Simulation summary

| formula | symmetry | case | method | atomic volume [Å³/atom] | measured |
|---|---|---|---|---|---|
| Al₄O₂Se₃ | C2/m, No. 12 | - | PET-MAD-S 1.6 (machine-learned potential) | 16.3 | - |
| KNa₂P | Pmmn, No. 59 | +1.5% equibiaxial strain in (001) | DFT (LDA) | 26.1 | - |
| BiSc₂Te | C2/m, No. 12 | - | DFT-PBEsol | 25.3 | - |
| MgPb₂S₃ | P3m1, No. 156 | - | PET-OMAD-S (machine-learned potential) | 29.4 | - |
| CuLiMgS₄Sn | I4̄, No. 82 | - | DFT-PBEsol | 20.9 | - |
| BCa₂Co₂Si | Immm, No. 71 | -3% equibiaxial strain in (100) | DFT-HSE06 | 16.9 | - |
| Ge₂NbTiY₂ | P4̄m2, No. 115 | - | DFT (LDA) | 19.8 | - |
| scandium sesquioxide | C2/m, No. 12 | - | DFT-PBEsol | 11.8 | Sc2O3 (Ia-3): volume = 11.92 Å³/atom (diffraction) |
| Ga₃Te₂ | C2/m, No. 12 | - | DFT (LDA) | 23.6 | - |
| BrCl₂In | P1, No. 1 | - | DFT (LDA) | 26.6 | - |
| Co₂MnPd | P4mm, No. 99 | at p = 3 GPa | DFT-PBEsol | 12.1 | - |
| Ca₄MgS₂Te₃ | Imm2, No. 44 | - | SevenNet-l3i5+D3(BJ) (machine-learned potential) | 26.6 | - |
| ordered Ge₀.₇₅Si₀.₂₅ | P6̄m2, No. 187 | - | DFT-PBEsol | 22.0 | - |
| ordered Mg₀.₂Cd₀.₈Se₀.₄Te₀.₆ | R3m, No. 160 | - | PET-OMat-S (machine-learned potential) | 33.3 | - |
| ordered In₀.₂Ga₀.₈P | R3m, No. 160 | -2% uniaxial strain parallel to [0001] | DFT-PBEsol | 20.9 | - |
| Sc3As2S | Immm | - | r²SCAN+D3(BJ) | 19.2 | - |
| As₄CaMg₅ | P3̄m1, No. 164 | - | DFT-r2SCAN | 22.2 | - |
| cubic CsHgCl3 | Pm-3m | - | PBEsol+SOC | 29.1 | volume = 32.20 Å³/atom (diffraction) |
| Ti3Pt5 | P4/mmm | - | DFT-r2SCAN | 15.6 | Ti3Pt5 (Ibam): volume = 15.21 Å³/atom (diffraction) |
| AgAl₄Cu₃ | Cmmm, No. 65 | - | r²SCAN+SOC | 13.9 | - |
| orthorhombic germanium(II) selenide | - | -0.5% equibiaxial strain in (001) | rVV10 | 24.9 | unstrained GeSe (Pnma): volume = 22.91 Å³/atom (diffraction) |
| Ge₅S₂SnTe₄ | Cm, No. 8 | -1% uniaxial strain parallel to [100] | DFT-PBEsol | 24.6 | - |
| IrLiMgSn | F4̄3m, No. 216 | - | DFT-r2SCAN | 16.2 | - |
| AlCTaZr | Cm, No. 8 | - | DFT-HSE06 | 15.5 | - |
| Cd₂Hg₄STe₅ | P3m1, No. 156 | +0.5% uniaxial strain parallel to [11̄00] | SOGGA | 32.5 | - |
| AuLa₃S₆ | P1̄, No. 2 | -1.2% equibiaxial strain in (001) | r²SCAN+SOC | 25.8 | - |
| CMoNTi | P31m, No. 157 | - | DFT-r2SCAN | 10.8 | - |
| As₃B₂In₄P₃ | P3m1, No. 156 | at p = 4 GPa | r²SCAN+rVV10 | 20.9 | - |
| As₂B₂Ga₂PSb | P2, No. 3 | - | r²SCAN+SOC | 18.6 | - |
| Ba₃Cu₂O₅Sc₂Te₂ | I4/mmm, No. 139 | - | BEEF-vdW | 19.3 | - |
| CaCd₃ | Pm3̄m, No. 221 | - | DFT-r2SCAN | 24.6 | - |
| Ge₂Ru | C2/m, No. 12 | +1% uniaxial strain parallel to [100] | DFT (LDA) | 15.3 | - |